DFT results

CsSbF6 (No. 148) was studied in r²SCAN (remark: doubtful), where its volume equals 18 Å³ per atom. In experiments on it, the volume is 18.62 Å³/atom (diffraction).